Simulation summary

We ran r²SCAN on CsCO2N4 (P-1) and found that its cell volume per atom is 15.3 Å³/atom. In the lab, it shows a volume of 15.01 Å³/atom (153 K, diffraction). When ZnSr2SiC6 (#187) is calculated with r²SCAN, the magnetization M is 0.00 μB per atom. When V2CaO6 (#12) is calculated with r²SCAN, the theoretical lowest direct bandgap is 3.23 eV. When Nb2NdCsO7 (#123) is calculated with r²SCAN, the enthalpy of formation is -3.07 eV/atom. When Ni2GdB6 (#71) is calculated with a learned potential, quasi-harmonic to first order, on a structure that the potential relaxed and DFT didn't, the α_L (directional avg., 300 K, ML potential) is 8.2 ×10⁻⁶ K⁻¹, the mean linear thermal expansion coefficient from 300 to 1000 K predicted by a machine-learning potential is 10.2 ×10⁻⁶ K⁻¹, the Grüneisen γ (300 K, ML potential) is 1.67, the thermal pressure coefficient at 300 K from a machine-learning potential is 5.17 MPa/K, the axial thermal expansivity along a at T = 300 K using a machine-learned force field is 9.6 ×10⁻⁶ K⁻¹ and the linear thermal expansion coefficient along the b axis at 300 K from a machine-learned potential is 4.0 ×10⁻⁶ K⁻¹. We ran a calculation of effective masses (r2SCAN on HSE06's structure, without spin-orbit coupling) on BeGeN2 (#115) and found that its ⟨m_h*⟩ is 0.86 m_e, its electron DOS mass is 0.45 m_e, its minimum directional electron effective mass is 0.31 m_e, its heaviest principal electron mass is 0.83 m_e, its interband spacing to the next-higher band at the electron band edge is 0.21 eV and its valence-band DOS effective mass is 0.95 m_e. We ran r²SCAN on BiSrNaI2 (#129) and found that its lowest plasma energy E_p over electric-field directions is 0.01 eV, its solar absorptance of a flat surface is 50 %, its plasmonic quality factor −ε_1/ε_2 at 1064 nm is 6.22, its reflectance R at λ = 1064 nm is 69 % and its difference in reflectivity between polarization directions at a wavelength of 1064 nm is 75 points. We ran r2SCAN+rVV10 on Na2KBP2 (#139) and found that its enthalpy of formation is -0.47 eV/atom.